DFT results

transition-state theory on rev-vdW-DF2//r2SCAN+rVV10 gives MoOCl4 adsorbed on a full inhibitor layer of 3-hexyne (bound by hexyne → C6H9* + ½ H2; 3.4 per nm²) on bare tungsten(110) (supercell area of 1.48 nm²) (remark: not checked against measurements; each molecule is taken to wait as the bound ion; the adsorbed precursor is ionized, so this holds only at about one per cell; with estimated vibrations) an Arrhenius activation energy Ea,des for desorption of the intact molecule, T = 400 °C of 1.27 eV, a log10 k_des (k_des in s⁻¹) for desorption of the intact molecule at 250 °C of 4.3, a log10 k_des (k_des in s⁻¹) for desorption of the intact molecule at 400 °C of 7.1 and a log10 k_des (k_des in s⁻¹) for desorption of the intact molecule at 550 °C of 8.8.
RPBE gives Al1 Ru1 (Pm-3m) a cell parameter a of 3.020 angstrom. In experiments on it, a = 2.992 Å (diffraction).
HSE06 predicts that interstitial As in monoclinic HfO2 (P21/c) (in the lowest form on its migration path) (remark: not checked against measurements) has a min eig(Pij), elastic dipole tensor, q = +3, EF − E_VBM = 0 (positive for expansion) of 14.6 eV, an elastic dipole P_mid (intermediate eigenvalue, positive for outward expansion of the crystal), charge +3, EF = VBM of 27.2 eV and a largest principal value of the elastic dipole tensor in charge state +3 with the Fermi level at the VBM (positive for lattice expansion) of 32.4 eV.
rev-vdW-DF2 gives adsorbed NH₂ on the Al/Co-terminated (110) surface of CoAl (A = 0.91 nm²) a work function at an adsorbate density of 9.9 nm⁻² of 2.59 eV, a q_Bader per adsorbate (average, 9.9 nm⁻²) of -0.67 e, a work function at an adsorbate density of 11.0 nm⁻² of 2.75 eV, a q_Bader per adsorbate (average, 11.0 nm⁻²) of -0.69 e, a work function at an adsorbate density of 13.2 nm⁻² of 2.16 eV and a q_Bader per adsorbate (average, 13.2 nm⁻²) of -0.64 e.
harmonic transition-state theory on RPBE//rev-vdW-DF2 gives C₂H₄* → CH₂CH* + H* on Co/Si-terminated CoSi(100) a log10 of the forward rate coefficient in s⁻¹ at 200 °C of 0.4, a log10 of the forward rate coefficient in s⁻¹ at 300 °C of 2.4, a log10 of the forward rate coefficient in s⁻¹ at 400 °C of 3.8, a base-10 logarithm of the per-site reverse rate constant in s⁻¹ at 300 °C and unit coverages of 4.7 and a log10 γ at 300 °C, γ = reaction probability per gas-surface collision of -8.4.
ωB97M-V//ωB97X-D3(BJ) gives gaseous YCl2(NHMe) (name: dichloro(methylamido)yttrium) an energy change on structural relaxation of the cation after vertical ionization of -0.70 eV and a ΔE_relax (anion, neutral geometry → anion geometry) of -0.14 eV.
HISS + transition-state theory with a kT/h prefactor predicts that an O vacancy near the interface of amorphous HfO2 on amorphous InGa3Zn2O8 (1.0 Å into the amorphous HfO2 from interface 1, total charge +1, reaction: H in the O vacancy → the vacancy + H on a nearby anion) (remark: one path at one site in one model; not checked against measurements) has a log10(kf/s⁻¹) with zero-point energy correction at 125 °C of -20.4 and a log10(kf/s⁻¹) with zero-point energy correction at 400 °C of -6.5.
ωB97X-D3(BJ) gives gaseous MoCl4Br⁻ (triplet, anion of: bromotetrachloromolybdenum) a stockholder (Hirshfeld) charge on Mo of 0.49 e, a minimum Hirshfeld charge on a single Cl atom of -0.38 e, a most positive stockholder (Hirshfeld) charge of any Cl atom of -0.24 e, a stockholder (Hirshfeld) charge on Br of -0.39 e, a Hirshfeld Nα − Nβ for the Mo atom of 1.64 and a lowest integrated spin density on a single Cl atom (Hirshfeld partitioning) of 0.05.